Calculated properties

Crystal	Space group	System	expt.	Functional	Remark	Result
CrI2	P21	+3% biaxial strain in the (010) plane	-	vdW-DF-C09	-	net spin moment 0.00 μB per atom
Ge3Pb	P-6m2	-	-	MACE-MPA-0 (machine-learned potential)	without LO-TO splitting	highest Γ-point phonon frequency 246 cm⁻¹
ordered WSe0.5Te1.5	P-6m2	ordering with P3m1 symmetry, 15% of pairs unlike	-	LDA	-	direction-averaged hole mass mh (harmonic mean) 0.553 m0
ordered Ge0.25Si0.75O2	C2	-2.4% strain applied along the [100] axis	-	rigid-ion Morse (force field)	-	mean atomic volume 14.1 Å³ per atom
AsIn3Sb2	P3m1	-	-	PET-OMat-S (machine-learned potential)	-	ΔEf -0.14 eV per atom
wurtzite BAs	P63mc	+2.4% biaxial strain in the (0001) plane, other dimensions held	-	PBE	-	strain energy per atom 17.09 meV/atom; direction-averaged in-plane stress σip (positive for tension) 7.710 GPa
wurtzite gallium phosphide	-	-	GaP (P63mc): band gap 2.19 eV (nanostructure, film, 10 K, photoluminescence excitation)	LDA	-	calculated E_gap 1.22 eV
ordered Hf0.75Zr0.25Se2	-	two-dimensional (2D) nanosheet	-	HSE03	-	E_vac − E_CBM 4.94 eV